Computed values

Mn3WO6 (R-3) by Boltzmann equation in r2SCAN => share of the lattice thermal conductivity that is tunnelling between modes at 300 K by the Boltzmann equation in r2SCAN 37.11 %, mean width of the phonons, as a share of their frequency, in r2SCAN at 300 K 6.9 %
sphalerite ZnTe by Boltzmann equation in r2SCAN+rVV10 => share of the lattice thermal conductivity that is tunnelling between modes at 300 K by the Boltzmann equation in r2SCAN 0.72 %, ratio of the best direction's lattice thermal conductivity to the worst's at 300 K by the Boltzmann equation in r2SCAN 1.00, lattice thermal conductivity in its worst direction at 300 K by the Boltzmann equation in r2SCAN 20.38 W/(m K), mean width of the phonons, as a share of their frequency, at 300 K by the Boltzmann equation in r2SCAN 1.07 %, mean lattice thermal conductivity at 300 K by the Boltzmann equation in r2SCAN 20.38 W/(m K); vs measured: thermal conductivity 18 W/(m K) (300 K)
Ba2ZnWO6 (Fm-3m) by Boltzmann equation in r2SCAN => share of the lattice thermal conductivity that is tunnelling between modes at 300 K by the Boltzmann equation in r2SCAN 7.12 %, ratio of the best direction's lattice thermal conductivity to the worst's at 300 K by the Boltzmann equation in r2SCAN 1.00, lattice thermal conductivity in r2SCAN at 300 K in the worst direction 4.53 W/(m K), mean width of the phonons, as a share of their frequency, at 300 K by the Boltzmann equation in r2SCAN 2.24 %, mean lattice thermal conductivity at 300 K by the Boltzmann equation in r2SCAN 4.53 W/(m K)
AlTe (P63/mmc) by Boltzmann equation in r2SCAN+rVV10 => share of the lattice thermal conductivity that is tunnelling between modes at 300 K by the Boltzmann equation in r2SCAN 0.27 %, ratio of the best direction's lattice thermal conductivity to the worst's at 300 K by the Boltzmann equation in r2SCAN 13.74, lattice thermal conductivity in its worst direction at 300 K by the Boltzmann equation in r2SCAN 1.75 W/(m K), mean width of the phonons, as a share of their frequency, at 300 K by the Boltzmann equation in r2SCAN 0.51 %, mean lattice thermal conductivity at 300 K by the Boltzmann equation in r2SCAN 16.65 W/(m K)
ordered Mg0.2Cd0.8O (I-4) by Boltzmann equation in r2SCAN+rVV10 => share of the lattice thermal conductivity that is tunnelling between modes at 300 K by the Boltzmann equation in r2SCAN 2.38 %, ratio of the lattice thermal conductivity in r2SCAN with dispersion forces at 300 K in the best direction to that in the worst 1.28, lattice thermal conductivity in r2SCAN with dispersion forces at 300 K in the worst direction 5.53 W/(m K), mean width of the phonons, as a share of their frequency, in r2SCAN with dispersion forces at 300 K 1.4 %, mean lattice thermal conductivity at 300 K by the Boltzmann equation in r2SCAN 6.55 W/(m K)
CuBeGaSe3 (Cm) by Boltzmann equation in r2SCAN => share of the lattice thermal conductivity that is tunnelling between modes at 300 K by the Boltzmann equation in r2SCAN 0.66 %, ratio of the best direction's lattice thermal conductivity to the worst's at 300 K by the Boltzmann equation in r2SCAN 1.33, lattice thermal conductivity in its worst direction at 300 K by the Boltzmann equation in r2SCAN 9.16 W/(m K), mean width of the phonons, as a share of their frequency, at 300 K by the Boltzmann equation in r2SCAN 1.25 %, mean lattice thermal conductivity at 300 K by the Boltzmann equation in r2SCAN 10.59 W/(m K)
Ca2SnSe4 (Cmmm) by Boltzmann equation in r2SCAN+rVV10 => share of the lattice thermal conductivity that is tunnelling between modes at 300 K by the Boltzmann equation in r2SCAN 4.96 %, ratio of the best direction's lattice thermal conductivity to the worst's at 300 K by the Boltzmann equation in r2SCAN 2.09, lattice thermal conductivity in its worst direction at 300 K by the Boltzmann equation in r2SCAN 3.07 W/(m K), mean width of the phonons, as a share of their frequency, at 300 K by the Boltzmann equation in r2SCAN 1.88 %, mean lattice thermal conductivity at 300 K by the Boltzmann equation in r2SCAN 4.24 W/(m K), mean lattice thermal conductivity in r2SCAN with dispersion forces at 300 K in grains of 50 nm 2.8 W/(m K)
CoAl2O4 (Fd-3m) by Boltzmann equation in r2SCAN => share of the lattice thermal conductivity that is tunnelling between modes at 300 K by the Boltzmann equation in r2SCAN 3.21 %, mean width of the phonons, as a share of their frequency, in r2SCAN at 300 K 0.8 %
LiNbN2 (Pnma) by Boltzmann equation in r2SCAN => share of the lattice thermal conductivity that is tunnelling between modes at 300 K by the Boltzmann equation in r2SCAN 4.38 %, ratio of the best direction's lattice thermal conductivity to the worst's at 300 K by the Boltzmann equation in r2SCAN 2.38, lattice thermal conductivity in r2SCAN at 300 K in the worst direction 5.78 W/(m K), mean width of the phonons, as a share of their frequency, at 300 K by the Boltzmann equation in r2SCAN 2.16 %, mean lattice thermal conductivity at 300 K by the Boltzmann equation in r2SCAN 8.86 W/(m K)
In3AlSb4 (I-42m) by Boltzmann equation in r2SCAN+rVV10 => share of the lattice thermal conductivity that is tunnelling between modes at 300 K by the Boltzmann equation in r2SCAN 0.62 %, ratio of the best direction's lattice thermal conductivity to the worst's at 300 K by the Boltzmann equation in r2SCAN 1.13, lattice thermal conductivity in its worst direction at 300 K by the Boltzmann equation in r2SCAN 10.70 W/(m K), mean width of the phonons, as a share of their frequency, at 300 K by the Boltzmann equation in r2SCAN 0.79 %, mean lattice thermal conductivity at 300 K by the Boltzmann equation in r2SCAN 11.63 W/(m K)
Ba3(BO3)P (P63/mmc) by Boltzmann equation in r2SCAN => share of the lattice thermal conductivity that is tunnelling between modes at 300 K by the Boltzmann equation in r2SCAN 8.66 %, ratio of the best direction's lattice thermal conductivity to the worst's at 300 K by the Boltzmann equation in r2SCAN 1.20, lattice thermal conductivity in its worst direction at 300 K by the Boltzmann equation in r2SCAN 1.53 W/(m K), mean width of the phonons, as a share of their frequency, at 300 K by the Boltzmann equation in r2SCAN 4.29 %, mean lattice thermal conductivity in r2SCAN at 300 K 1.73 W/(m K)
ordered BeTe0.6Se0.4 (I-4m2) by Boltzmann equation in r2SCAN+rVV10 => share of the lattice thermal conductivity that is tunnelling between modes at 300 K by the Boltzmann equation in r2SCAN 0.23 %, ratio of the best direction's lattice thermal conductivity to the worst's at 300 K by the Boltzmann equation in r2SCAN 1.90, lattice thermal conductivity in its worst direction at 300 K by the Boltzmann equation in r2SCAN 23.38 W/(m K), mean width of the phonons, as a share of their frequency, at 300 K by the Boltzmann equation in r2SCAN 0.31 %, mean lattice thermal conductivity at 300 K by the Boltzmann equation in r2SCAN 37.36 W/(m K)